Calculated properties

GaI (C2/m) | PET-OMAD-S+D3(BJ) (machine-learned potential) (remark: without LO-TO splitting) | highest Γ-point phonon frequency 328 cm-1
RbLiSnCl6 (P312) | HSE06 hybrid DFT (remark: without LO-TO splitting) | highest Γ-point phonon frequency 320 cm-1
CdPb3Se2STe (No. 8) | DFT (PBEsol) (remark: without LO-TO splitting) | highest Γ-point phonon frequency 271 cm-1
BaSrBi2O2S3 (No. 8) | MACE-MPA-0 (machine-learned potential) (remark: without LO-TO splitting) | highest Γ-point phonon frequency 573 cm-1
Tl3H2F (No. 139), at the lattice parameters of K3H2F | SevenNet-0 (machine-learned potential) (remark: without LO-TO splitting) | highest Γ-point phonon frequency 955 cm-1
Au2NiIn (I4/mmm) | DFT (PBEsol) (remark: without LO-TO splitting) | highest Γ-point phonon frequency 176 cm-1
ZrZnCu4 (No. 216) | r2SCAN meta-GGA (remark: without LO-TO splitting) | highest Γ-point phonon frequency 343 cm-1
CsAlSi (P63/mmc) | DFT (PBEsol) (remark: without LO-TO splitting) | highest Γ-point phonon frequency 435 cm-1
WZrMo2S8 (No. 187) | HSE06+D3(BJ) (remark: without LO-TO splitting) | highest Γ-point phonon frequency 487 cm-1
BiSeBr (P21/m) | r²SCAN+D3(BJ) (remark: without LO-TO splitting) | highest Γ-point phonon frequency 183 cm-1; vs measured: BiSeBr (Pnma): highest zone-centre phonon 180 cm⁻¹ (film, Raman)
cuprite (Cu2O), +1.5% shear, axes [110] and [001] | PET-OMat-S+D3(BJ) (machine-learned potential) (remark: without LO-TO splitting) | highest Γ-point phonon frequency 661 cm-1; vs measured: unstrained Cu2O (Pn-3m): highest zone-centre phonon 79 meV, or 637 cm⁻¹ (Γ4- (Γ15-) mode)
Mg8Cu2AlZn (No. 89), -0.5% axial strain in the [001] direction | SevenNet-l3i5 (machine-learned potential) (remark: without LO-TO splitting) | highest Γ-point phonon frequency 294 cm-1
CsIrS2 (No. 160) | DFT (PBEsol) (remark: without LO-TO splitting) | highest Γ-point phonon frequency 340 cm-1
Sr4YSc7O16 (No. 6), under an applied pressure of 8 GPa | r2SCAN meta-GGA (remark: without LO-TO splitting) | highest Γ-point phonon frequency 687 cm-1
MgCdZn2Se2S2 (No. 5) | DFT (PBEsol) (remark: without LO-TO splitting) | highest Γ-point phonon frequency 353 cm-1
CClN (Pmmn), at 6 GPa | r²SCAN+D3(BJ) (remark: without LO-TO splitting) | highest Γ-point phonon frequency 2288 cm-1; vs measured: CClN (Pmmn) at ambient pressure: highest zone-centre phonon 2210 cm⁻¹ (polycrystal, 78 K, Raman)